First-principles data

With DFT-r2SCAN, we obtain for AgCO3 (R-3c) a volume of 11.4 A^3/atom. With r2SCAN+D3(BJ), we obtain for ScHBr2 (P6_3/mmc) a volume of 19.3 A^3/atom. With DFT-HSE06, we obtain for Mg3ZnS4 (P-43m) a volume of 21.9 A^3/atom. Calculations on D019 MoIr3 with PET-OMat-S (machine-learned potential) yield a volume of 14.6 A^3/atom. When MoIr3 (P63/mmc) is measured, the volume is 14.29 Å³/atom (diffraction). Calculations on SbAs5 (Cm) with DFT-PBEsol yield a volume of 22.4 A^3/atom. With vdW-DF-C09, we obtain for AgO (C2/m) a volume of 12.7 A^3/atom. Experimentally, AgO (C2/c) has a volume of 13.31 Å³/atom (diffraction). Calculations on zincblende ZnSe (F-43m) with DFT-r2SCAN yield a volume of 22.7 A^3/atom. In experiments on it, the volume is 22.76 Å³/atom (diffraction). Calculations on BaCaHg2Ge2 (P-6m2) ((2,2) superlattice) with PET-MAD-S 1.6 (machine-learned potential) yield a volume of 26.9 A^3/atom. Calculations on Ni2BiSb (Amm2) with PET-OMat-S (machine-learned potential) yield a volume of 18.0 A^3/atom. Calculations on Mg2Cd2Hg2S4TeSe (Cm) ((2,2) superlattice) with DFT-HSE06 yield a volume of 26.8 A^3/atom. Calculations on LuScNi2Al4 (C2/m) (2 + 2 superlattice) with SevenNet-l3i5 (machine-learned potential) yield a volume of 16.5 A^3/atom. Calculations on ζ′-Au5Sn with DFT-PBEsol yield a volume of 17.9 A^3/atom. In the lab, Au5Sn (R32) shows a volume of 17.88 Å³/atom (diffraction). Calculations on BeAlGaTe4 (P1) ((2,2) superlattice) with DFT-r2SCAN yield a volume of 29.1 A^3/atom. Calculations on Sc2SeSF2 (P4mm) (1 + 1 superlattice) with DFT-PBEsol yield a volume of 14.1 A^3/atom. With PET-OMat-S (machine-learned potential), we obtain for Cu3Ni3Sn2 (P-3m1) ((2,2) superlattice) a volume of 13.6 A^3/atom. Calculations on Ba2SnPbO6 (P4/mmm) (2 + 2 superlattice) with HISS yield a volume of 14.5 A^3/atom. Calculations on Co2ZrSiGe (Cmme) ((2,2) superlattice) with MACE-MPA-0 (machine-learned potential) yield a volume of 14.1 A^3/atom. With DFT-PBEsol, we obtain for Ti2TaVN2 (P4mm) a volume of 11.7 A^3/atom. With MACE-MPA-0 (machine-learned potential), we obtain for Ce2Au2SiGe (P3m1) ((1,1) superlattice) a volume of 22.5 A^3/atom. With MACE-MPA-0+D3(BJ) (machine-learned potential), we obtain for LiLa2AuO2Te2 (P-4m2) a volume of 20.9 A^3/atom. Calculations on Nb2NiPt (Pmm2) ((3,3) superlattice) with DFT-r2SCAN yield a volume of 15.2 A^3/atom. With PET-OMat-S (machine-learned potential), we obtain for Ba4GeP (P4/mmm) a volume of 41.2 A^3/atom. Calculations on Ti3Ge (Pm-3n) with DFT-r2SCAN yield a volume of 16.0 A^3/atom. Calculations on ZrTl3Cd3 (R-3m) ((1,1) superlattice) with DFT-PBEsol yield a volume of 24.6 A^3/atom. Calculations on Pd2AlCu (Pmma) ((2,2) superlattice) with SG4 yield a volume of 13.4 A^3/atom. With WC, we obtain for anatase (TiO2) a volume of 11.4 A^3/atom. When it is measured, the volume is 12.01 Å³/atom (diffraction). Calculations on Ba2ZrTiO6 (Cmcm) (2 + 2 superlattice) with DFT-r2SCAN yield a volume of 13.8 A^3/atom. Calculations on NbNiPd (Pmmm) ((1,1) superlattice) with DFT-PBEsol yield a volume of 14.0 A^3/atom. Calculations on CdHgSn2Se2 (Pmma) (2 + 2 superlattice) with DFT-PBEsol yield a volume of 25.3 A^3/atom. With DFT-PBEsol, we obtain for MoWGe4 (Cmmm) (1 + 1 superlattice) a volume of 14.9 A^3/atom. Calculations on Y3Sc3Zn2N2 (R-3m) ((2,2) superlattice) with DFT-PBEsol yield a volume of 18.7 A^3/atom. Calculations on Cs3RbK2Bi2 (P3m1) with DFT-HSE06 yield a volume of 53.1 A^3/atom.